In4N2PAs [I-4] (+3% biaxial strain in the (001) plane) was studied in HSE06 hybrid DFT, where its volume per atom equals 20.7 Å³ per atom. NbVAu2 [P4/mmm] (-1.5% biaxial strain in the (110) plane) was studied in PET-OMat-S (machine-learned potential), where its volume per atom equals 16.5 Å³ per atom. kesterite Cu2ZnSnS4 (+1.2% biaxial strain in the (001) plane) was studied in PET-OMAD-S (machine-learned potential), where its volume per atom equals 19.5 Å³ per atom. In experiments on unstrained Cu2ZnSnS4 (I-4), the volume is 20.02 Å³/atom (293 K, diffraction). Hf8Rh2AgAu [I4/mmm] (-2% biaxial strain in the (110) plane) was studied in HSE06 hybrid DFT, where its volume per atom equals 19.3 Å³ per atom. Within OFR2, tetragonal VIr (+1% biaxial strain in the (100) plane) is found to have a volume per atom of 13.7 Å³ per atom. When unstrained VIr (P4/mmm) is measured, the volume is 14.00 Å³/atom (diffraction). Within vdW-DF3-opt2, B2NP [P-4m2] (at 8 GPa) is found to have a volume per atom of 8.4 Å³ per atom. LaP2O4I [P4/mmm] was studied in DFT (PBEsol), where its volume per atom equals 15.0 Å³ per atom. Within DFT (PBEsol), Ti3WAl2 [P4/mmm] is found to have a volume per atom of 15.8 Å³ per atom.